Computed values

formula  symmetry  system  experimental value  functional  remark  calculated band gap [eV]
Sn$_{3}$GeO$_{4}$  I4mm  -  -  HSEsol  -  1.14
Al$_{5}$GaPAs$_{5}$  Pm  -  -  HSE06@PBE  -  1.99
1T-TaS$_{2}$  P$\bar{3}$m1  2D form, 4-layer stack  -  r²SCAN  -  0.00
Ag2Cu2Al  I4mm  (110) surface, 4.2 Å film  -  GGA-PBEsol  -  0.00
BiLiMg  F$\bar{4}$3m  (110) facet, 4.6 Å thick layer  bulk BiLiMg (antifluorite type, F-43m): band gap 0.4 eV  BLYP  doubtful: the cells may differ in a second way, such as a distortion that only some of them made, so their differences needn't come from the stated change  1.34
VTaO$_{5}$  P2$_{1}$/m  (010) facet, 9.3 Å thick layer  -  HSE  -  2.58
Ga2PAs  P3m1  (11-20) surface, 5.9 Å film  bulk Ga2PAs (alloy, F-43m): band gap 2.0 eV (300 K)  HSE06@PBE  -  1.52
InBiSe$_{3}$  C2/m  2D form, 1L  InBiSe3 (alloy, R-3m): band gap 0.85 eV (film, optical)  PBE+D3(BJ)  -  0.65
CdI2-type MgCl$_{2}$  -  2D form, 2-layer stack  bulk MgCl2 (R-3m): band gap 7.5 eV (estimated from Cl K X-ray emission and absorption spectra)  HSE06@PBE  -  7.30
LiRbO  P6$_{3}$/mmc  (11$\bar{2}$0) facet, 3.4 Å thick layer  -  HSE06@PBE  -  2.00
CdI2-type MgI$_{2}$  -  2D form, 3-layer stack  -  revPBE  -  3.70
cubic KBH$_{4}$  F$\bar{4}$3m  (110) facet, 9.4 Å thick layer  -  r²SCAN  -  6.08
HfNi2Si2  I4/mmm  (100) surface, 9.3 Å film  -  GGA-PBEsol  -  0.00
AlGaN2  Cm  -  -  GW (G0W0@PBE)  -  4.16
Ga3Al3Sb3BiAs2  Cm  -  -  HSE  -  0.93
SnCeBa$_{2}$O$_{6}$  P4/mmm  -  -  PBEsol+U  -  2.82
ε-FeSi  -  -  band gap 0.07 eV (cubic B20, single crystal, infrared reflectivity)  rev-vdW-DF2  -  0.15
Sb$_{4}$Se$_{3}$Te$_{3}$  Pm  -  Sb2Se1.5Te1.5 (alloy): optical gap 0.09 eV (optical properties)  HSE06@PBE  -  0.57
Ge$_{2}$SbScSe$_{5}$  P3m1  2D form, 2-layer stack  -  LDA  -  0.00
Ga2GeSiO7  Cm  -  -  HSE06@PBE  -  4.23
AlInPSb  R3m  (11$\bar{2}$0) facet, 10.5 Å thick layer  -  GGA-PBEsol  -  0.30
AlCu$_{2}$Co$_{2}$  Imm2  -  -  LDA  -  0.00
half-Heusler NiLuSb  -  (110) facet, 8.7 Å thick layer  -  GGA-PBEsol  -  0.00
NbTiO$_{4}$  Cmmm  (010) facet, 6.8 Å thick layer  -  RPBE  -  0.00